Simulation summary

Within DFT-PBEsol, SiGe (space group P63mc) (-4.5% (11-20) biaxial strain) (remark: doubtful) is found to have an energy relative to the unstrained structure of 47.72 meV atom⁻¹.
Ge2Ga2Te5 (space group P-3m1) (+1.6% (0001) biaxial strain) was studied in rev-vdW-DF2, where its unit cell dimension a equals 4.197 angstrom, its unit-cell parameter c equals 16.18 angstrom, its volumetric mass density equals 6.207 g/cc, its average distance from each atom to its closest neighbor equals 2.862 angstrom, its minimum distance from Ge to its nearest neighbors equals 2.920 angstrom and its longest Ge bond length in the first coordination shell equals 2.987 angstrom.
Within PBE+D3(BJ), InAl3As3Sb (space group Ima2) is found to have an orientationally averaged effective hole mass (harmonic average) of 0.205 m_e.
Within GW (G0W0 from PBE), RuGe (space group F-43m) is found to have a calculated energy band gap of 0.4 eV. Measurements on RuGe (B20 cubic, P213) find a band gap of 0.15 eV (ceramic, electrical resistivity).
MgPbO2I2 (space group Pmm2) was studied in PBE+D3(BJ), where its calculated energy band gap equals 0.0 eV.
Within HSE06@PBE, cubic trilithium antimonide (at the lattice parameters of Li3Bi) is found to have a calculated energy band gap of 1.1 eV. Measurements on unstrained Li3Sb (β, Fm-3m) find a band gap of 1.25 eV.
Within DFT-PBE, Ca2CoGe3 (space group P6/mmm) is found to have an atomic volume of 27 A^3/atom.
rock-salt hafnium(III) nitride was studied in DFT (LDA), where its B0 equals 310 GPa. Experimentally, HfN (Fm-3m) has a bulk modulus of 306 GPa (rock salt).
beta-trisilicon tetranitride (space group P63/m) (relaxed from P63) was studied in PW91, where its calculated direct band gap equals 4.435 eV. In the lab, Si3N4 (γ, spinel, Fd-3m) shows a band gap of 5.05 eV.
Within revTPSS, Ta2NbCo9 (space group P-3m1) (at a pressure of 2.5 GPa) is found to have a DOS within ~0.4 eV of EF of 0.918 states/eV per atom.
In2AlGaO6 (space group R3) ((0001) in-plane biaxial strain of -3%, no out-of-plane cell relaxation) was studied in DFT-PBE, where its energy relative to the unstrained structure equals 31.85 meV atom⁻¹ and its average in-plane normal stress (+ tensile, − compressive) equals -16.06 GPa.
Within PBE+D3(BJ), NbSnS3Se (space group P3m1) is found to have a volumetric mass density of 5.034 g/cc, an average distance from each atom to its closest neighbor of 2.540 angstrom, a unit cell dimension a of 3.529 angstrom, a unit-cell parameter c of 11.83 angstrom and a mean bond length between the Nb site and its 6 nearest neighbours of 2.558 angstrom.